Simulation summary

- CCCHCHCCC adsorbed on the Mo(110) surface: RPBE//rev-vdW-DF2 (remark: the same calculation in rev-vdW-DF2 missed its lab check) ΔE_form (ref. CH4(g) and H2(g)) 8.34 eV
- clean Cu(111), reaction BuCN → C5H8N* + H* (by C-H scission; BuCN = pentanenitrile), surface cell area 0.88 nm², p = 10 Pa: transition-state theory on r2SCAN+rVV10 (remark: this method missed its lab check on sticking probabilities; assumes that the H is carried off) log10 of the net rate per site in s⁻¹ at 150 °C, for this reaction in the absence of competing ones -1.4, log10 of the net rate per site in s⁻¹ at 250 °C, for this reaction in the absence of competing ones -1.1, log10 of the net rate per site in s⁻¹ at 350 °C, for this reaction in the absence of competing ones -0.8, log10 of the net rate per site in s⁻¹ at 450 °C, for this reaction in the absence of competing ones -0.6
- Ca–Mo pair (neutral atoms, isolated), lowest-energy spin-unrestricted solution found: scalar-relativistic MP2 (remark: less sure, as one determinant describes the pair poorly; unlike r2SCAN's) 2M_S at R = 2.2 Å 6
- GaInO4Zn (space group No. 10), (Si_Ga–V_Zn) defect complex, ordered rows of Ga and Zn, defect charge -1, C1 point symmetry: RPBE at r2SCAN's lattice average distance between the defect Si atom and 4 neighboring O atoms 1.667 angstrom
- Si(001)-(2×1):H surface, band of the symmetric B-H stretch of BH2 bonded to two Ge (one mode per cell) at the reacting site after the step BH3(g) + H* → BH2* + H2(g) (at a surface Ge atom next to Ge), 2.4 nm² per periodic cell: rev-vdW-DF2 (remark: the product may have lower forms) mean length of the bonds involved in the stretch 1.207 angstrom
- bare Ru(0001), reaction MoO2Cl2 → MoOCl2* + O* at a full inhibitor layer of acetylacetone (enol) (bound by Hacac → C5H7O2* + ½ H2; 2.5 per nm²), 1.57 nm² cell, gas at 10 Pa: transition-state theory on optB88-vdW//r2SCAN+rVV10 (remark: not checked against measurements; the inhibitors move aside, over an unknown barrier; the product can fall back, so it assumes a further step that takes 1 s; with estimated vibrations) log10 of the net rate per site in s⁻¹ at 250 °C, for this reaction in the absence of competing ones -5.6, log10 of the net rate per site in s⁻¹ at 400 °C, for this reaction in the absence of competing ones -7.4, log10 of the net rate per site in s⁻¹ at 550 °C, for this reaction in the absence of competing ones -8.4
- LiIrIn2 (space group Fm-3m): r²SCAN unit cell dimension a 6.4797 angstrom [experiment: a = 6.464 Å (diffraction)]
- β-Si3N4 (0001) facet functionalized with NH2 at 6.0/nm² and NH at 6.0/nm², surface N atom (bonded to 3 Si, and to Ru of the adsorbate; 1.1 Å below the adsorbate-free surface's top heavy atom) beside the adsorbed product of the step N-H* + Ru(EtCp)2 → N-Ru(EtCp)* + EtCpH, adsorption density 0.67 nm⁻²: PBEsol ΔSCF on r2SCAN+rVV10 geometries (remark: its lab check passed, but had no case like this; the product may have lower forms) N 1s core ionization energy (relative to the vacuum level of the surface with no adsorbate, calibrated using one experimental peak) 401.10 eV, N 1s core-level shift with respect to the substrate line 0.55 eV
- amorphous In-Ga-O with In:Ga = 1:1, no defects, quench #2: r2SCAN ΔSCF (remark: such values missed their lab check; a learned potential made the glass) shift in the average binding-energy separation (O 1s minus In 3d) with respect to crystalline In2O3 0.06 eV, avg. O 1s − Ga 2p BE separation shift (sample minus β-Ga2O3 crystal) -0.36 eV
- (101) surface of α-cristobalite SiO2 with a single-silanol density of 4.9 nm⁻², N atom (in C8H26N4Zr; bonded to 2 C and Zr; one of 2 alike) of reacted Zr(NMe2)4 (turned into C8H26N4Zr (with H2 from the slab, on O)), adsorption density 0.61 nm⁻²: r2SCAN ΔSCF on r2SCAN+rVV10 geometries (remark: not checked against measurements; other products may be lower) N 1s core-level shift relative to N bonded to 2 C and Zr in gas-phase Zr(NMe2)4 0.57 eV, initial-state ΔBE of N 1s (reference: N bonded to 2 C and Zr in Zr(NMe2)4 vapor) 1.12 eV, final-state (screening) part of the N 1s shift (relative to N bonded to 2 C and Zr in gaseous Zr(NMe2)4) -0.55 eV
- amorphous HfO2 on amorphous SiO2, Si atom (bonded to 4 O at 1.58 to 1.71 Å; 2.3 Å from the defect's centre; 0.9 Å into the amorphous SiO2 from the interface) at interstitial H (charge +1; 1.7 Å into the amorphous SiO2 from the interface) in a stack: HSE (remark: one small model of the interface) Si IAO charge (ground state) 1.79 e
- amorphous Ga-Zn-O with Ga:Zn = 1:2, O atom (neighbours Ga at 1.87 Å (which has 4 O), Ga at 1.88 Å (4 O), Ga at 1.99 Å (4 O); 2.62 Å from the defect) at an O vacancy (charge +1; the missing O was bonded to 1 Ga and 2 Zn; nearest metals Ga at 1.8 Å, Zn at 2.1 Å, Zn at 2.3 Å, Zn at 3.2 Å and Ga at 3.4 Å): HSE06 on r2SCAN geometries (remark: not checked against measurements; a learned potential made the glass; it may ionize in a larger cell; this form is never the stable one in HSE06) isotropic ¹⁷O hyperfine constant a_iso -124 MHz, principal value of A(¹⁷O) with the smallest magnitude -114 MHz, principal value of A(¹⁷O) with the second-largest magnitude -114 MHz, principal ¹⁷O hyperfine coupling constant of largest magnitude -144 MHz